First-principles data

Sr₂Co₀.₅Ca₀.₅WO₆ in P1̄, random alloy by r2SCAN+U -> mean atomic volume 13.2 Å^3/atom
ZnMg₂SeS₂ in Cmc2₁ by r2SCAN -> mean atomic volume 22.8 Å^3/atom
Y₀.₂₅Sc₀.₇₅Ni₄As₂ in P4₂/mnm, random alloy by r2SCAN -> mean atomic volume 13.3 Å^3/atom
Cu₂CdSnTe₃Se in I4̄2m, random alloy by r2SCAN+rVV10 -> mean atomic volume 28.3 Å^3/atom
Zn₀.₇₅Mg₀.₂₅Al₂O₄ in Fd3̄m, random alloy by r2SCAN -> mean atomic volume 9.4 Å^3/atom
β-FeP₄ by r2SCAN -> mean atomic volume 14.5 Å^3/atom; vs experimental value: volume = 14.55 Å³/atom (diffraction)
Pa₂CCl₂ in R3̄m by r2SCAN+rVV10 -> mean atomic volume 21.4 Å^3/atom
Cu₂ZnGeTe₃.₉₁₇S₀.₀₈₃ in I4̄, random alloy by r2SCAN+rVV10 -> mean atomic volume 26.6 Å^3/atom
Bi₂Ge₃O₉ in P6₃/m by r2SCAN -> mean atomic volume 15.0 Å^3/atom; vs experimental value: volume = 14.86 Å³/atom (diffraction)
(In₀.₈₉₆La₀.₁₀₄)₂O₃ in Ia3̄, random alloy by r2SCAN -> mean atomic volume 13.6 Å^3/atom
Sc₀.₁₂₅Y₀.₈₇₅VO₄ in I4₁/amd, random alloy by r2SCAN -> mean atomic volume 13.1 Å^3/atom
Bi₂Ge₀.₇₅Mn₀.₂₅Te₄ in R3̄m, random alloy by r2SCAN+rVV10 -> mean atomic volume 32.3 Å^3/atom
CuMoO4-III in P-1 by r2SCAN -> mean atomic volume 11.1 Å^3/atom; vs experimental value: volume = 11.13 Å³/atom (diffraction)
V₀.₇₅Mo₀.₂₅P₄ in C2/c, random alloy by r2SCAN -> mean atomic volume 16.4 Å^3/atom
AlSb0.255As0.745 in F-43m, random alloy by r2SCAN+rVV10 -> mean atomic volume 24.2 Å^3/atom
triple perovskite Nb₂NiBa₃O₉ by r2SCAN+U -> mean atomic volume 13.6 Å^3/atom
MnCaSiO₄ in Pnma, random alloy by r2SCAN+U -> mean atomic volume 12.6 Å^3/atom
ottemannite Sn2S3 in Pnma by r2SCAN+rVV10 -> mean atomic volume 23.8 Å^3/atom; vs experimental value: volume = 23.28 Å³/atom (diffraction)
NiSiGe (50% Ge) in Pnma, random alloy by r2SCAN -> mean atomic volume 12.6 Å^3/atom
InBiS₃ in Pnma by r2SCAN+rVV10 -> mean atomic volume 23.9 Å^3/atom
Cu₀.₇₄₆Pt₀.₂₅₄ in Fm3̄m, random alloy by r2SCAN -> mean atomic volume 12.6 Å^3/atom
Al1.75Sc0.25O3 in R-3c, random alloy by r2SCAN -> mean atomic volume 8.9 Å^3/atom
SrAg₀.₇₃₃Cu₀.₂₆₇SF in P4/nmm, random alloy by r2SCAN (remark: The cell didn't keep the structure that is given, since its atoms moved up to 1.4 Å from their sites, so its values are those of a distorted form) -> mean atomic volume 18.8 Å^3/atom
PdLaAs in P6₃/mmc by r2SCAN -> mean atomic volume 22.4 Å^3/atom
Ti₂CrSr₃O₉ in P3̄m1 by r2SCAN -> mean atomic volume 11.7 Å^3/atom
Cd₀.₉₃₈Pb₀.₀₆₂S in P6₃mc, random alloy by r2SCAN+rVV10 -> mean atomic volume 25.5 Å^3/atom
Ta0.762Nb0.238Te2 in C2/m, random alloy by r2SCAN+rVV10 -> mean atomic volume 26.7 Å^3/atom
HgSeTe (88.1% Te) in P3₂21, random alloy by r2SCAN+rVV10 -> mean atomic volume 30.3 Å^3/atom
B₀.₉₂₃Al₀.₀₇₇As in F4̄3m, random alloy by r2SCAN -> mean atomic volume 14.3 Å^3/atom
Mg₄TeSe₃ in R3m by r2SCAN+rVV10 -> mean atomic volume 27.8 Å^3/atom
Cd₀.₆₂₅Cr₀.₃₇₅Se in P6₃mc, random alloy by r2SCAN+rVV10 -> mean atomic volume 26.6 Å^3/atom
IrSr₂Ba in Cm by r2SCAN+rVV10 -> mean atomic volume 44.2 Å^3/atom